At the HSEsol level, SrRuTeO6 (P312) (-2.4% uniaxial strain along [0001], other dimensions held) shows a maximum local spin moment of 1.559 μ_B. At the PBEsol+U level, FeBiB$_{2}$O$_{6}$ (No. 148) (same cell size and shape as YFeB$_{2}$O$_{6}$) shows a maximum local spin moment of 4.338 μ_B. According to HISS, FeC2N2S2 (C2/m) (+1.5% uniaxial strain along [100]) (remark: not the ground state) has a maximum local spin moment of 3.505 μ_B. When unstrained FeC2N2S2 (C2/m) is measured, the ordered moment is 4.95 μB (for Fe, 10 K, neutron powder diffraction). According to PBEsol+U+SOC, AlMnF$_{5}$ (No. 71) ((100) in-plane biaxial strain of +2.4%) has a maximum local spin moment of 4.695 μ_B and a maximum on-site orbital magnetic moment (absolute value) of 0.000 μ_B. In the lab, unstrained AlMnF5 (phase not stated) shows an ordered moment of 4.05 μB (for Mn, 1.2 K). At the r2SCAN+rVV10 level, spinel nickel germanate ((001) in-plane biaxial strain of +2%) shows a maximum local spin moment of 1.676 μ_B, an E$_{strain}$ of 7.644 meV/atom and a direction-averaged in-plane stress σ$_{ip}$ (positive for tension) of 6.050 GPa. As measured, unstrained Ni2GeO4 (cubic, Fd-3m) has an ordered moment of 2.2 μB (for Ni, 4.2 K). According to HSEsol, WV$_{6}$O$_{12}$ (No. 148) has a maximum local spin moment of 1.637 μ_B. According to HSE06, WTiS$_{2}$Te$_{2}$ (No. 187) (+2% [11$\bar{2}$0] uniaxial strain, lateral dimensions fixed) has a maximum local spin moment of 0.088 μ_B. According to PBEsol+U, PtNiF$_{6}$ (No. 148) ((10$\bar{1}$0) in-plane biaxial strain of -0.75%) has a maximum local spin moment of 1.793 μ_B. According to r2SCAN+rVV10, MnRb$_{2}$GeS$_{4}$ (No. 121) has a maximum local spin moment of 4.432 μ_B. According to PBEsol+SOC, PdNiMnO$_{6}$ (No. 149) has a maximum local spin moment of 2.678 μ_B and a maximum on-site orbital magnetic moment (absolute value) of 0.020 μ_B. At the PBEsol+U level, CrSrF$_{6}$ (No. 149) (same cell size and shape as SrMoF$_{6}$) shows a maximum local spin moment of 1.777 μ_B. At the r2SCAN level, nickel metasilicate (No. 148) (uniaxial [0001] strain of -0.75%) shows a maximum local spin moment of 1.679 μ_B, an E$_{strain}$ of 0.522 meV/atom and a uniaxial stress (tension positive) of -2.570 GPa. According to HSE06, trigonal EuMn2Sb2 (P3m1) has a maximum local spin moment of 6.956 μ_B. At the WC level, CdMnCl$_{2}$ (No. 12) shows a maximum local spin moment of 4.191 μ_B. According to r2SCAN+rVV10, SnNiCdSe$_{4}$ (No. 82) (remark: not the ground state) has a maximum local spin moment of 1.274 μ_B. At the PBEsol level, CuAgF$_{6}$ (No. 149) (sheared by +3.6% between the [11$\bar{2}$0] and [1$\bar{1}$00] axes) shows a maximum local spin moment of 0.620 μ_B, an E$_{strain}$ of 1.227 meV/atom and a σ$_{shear}$ of 0.911 GPa. According to WC, Ba2CrSbSO5 (I4mm) has a maximum local spin moment of 2.733 μ_B. At the LDA+U level, Mn$_{3}$CaO$_{6}$ (No. 146) shows a maximum local spin moment of 4.540 μ_B. At the BLYP level, RuLiF$_{6}$ (No. 149) shows a maximum local spin moment of 2.056 μ_B. According to HISS, IrCdF$_{6}$ (No. 148) has a maximum local spin moment of 0.656 μ_B. At the r2SCAN level, L12 Pd$_{3}$V (remark: not the ground state) shows a maximum local spin moment of 1.694 μ_B. According to r2SCAN, Mn$_{2}$LaSi$_{2}$ (No. 139) (remark: doubtful) has a maximum local spin moment of 2.508 μ_B. As measured, Mn2LaSi2 (I4/mmm) has an ordered moment of 2.4 μB (for Mn, 2 K, neutron diffraction). According to r2SCAN, ZnCoSr$_{2}$O$_{2}$Se$_{2}$ (No. 156) (remark: not the ground state) has a maximum local spin moment of 2.337 μ_B. At the HSE06 level, MoMnF$_{6}$ (No. 148) shows a maximum local spin moment of 4.629 μ_B. At the r2SCAN+rVV10 level, K2FeGeTe4 (I-42m) (+0.5% uniaxial strain along [001]) shows a maximum local spin moment of 3.505 μ_B, an E$_{strain}$ of 0.147 meV/atom and a uniaxial stress (tension positive) of 0.298 GPa. According to LDA, SnMnSr (No. 129) (same cell size and shape as BaMnSn) has a maximum local spin moment of 4.131 μ_B. According to r2SCAN, Ni$_{3}$BaO$_{4}$ (No. 65) (same cell size and shape as BaCu$_{3}$O$_{4}$) has a maximum local spin moment of 1.222 μ_B. At the r2SCAN level, MoCs$_{2}$F$_{5}$ (No. 123) (remark: not the ground state) shows a maximum local spin moment of 1.945 μ_B. According to SCAN0, RuLaSrBaO$_{6}$ (No. 146) (+3% [11$\bar{2}$0] uniaxial strain, lateral dimensions fixed) (remark: not the ground state) has a maximum local spin moment of 2.252 μ_B. According to HSE06, iron(III) vanadate (No. 22) has a maximum local spin moment of 4.052 μ_B. As measured, FeVO4 (P-1) has an ordered moment of 4.51 μB (for Fe, the largest of three sites, along the ellipse's major axis, at 2 K, by neutron diffraction). According to BEEF-vdW, FeCu$_{2}$Br$_{4}$ (No. 121) has a maximum local spin moment of 3.351 μ_B. According to HSEsol, VInCaF$_{6}$ (No. 149) (-2.25% [0001] uniaxial strain, lateral dimensions fixed) has a maximum local spin moment of 1.643 μ_B, an E$_{strain}$ of 0.831 meV/atom and a uniaxial stress (tension positive) of -0.668 GPa.